NaRhO2 (R-3m): theory against experiment

Lattice constant a. Calculations give 3.158 Å with GGA-PBE. Measurements give 3.097 Å (diffraction).

Volume. Calculations give 11.27 Å³/atom with SevenNet-l3i5 (machine-learned potential), 10.7 Å³/atom with GGA-PBEsol, 11.15 Å³/atom with GGA-PBE and 10.74 Å³/atom with r²SCAN. In the lab it is 10.75 Å³/atom (diffraction).

Band gap. Calculations give 1.21 eV with GGA-PBEsol, 1.73 eV with r²SCAN, 1.19 eV with GGA-PBE and 3.14 eV with HSE06. Experiment gives 1.8 eV (298 K, UV-vis diffuse reflectance).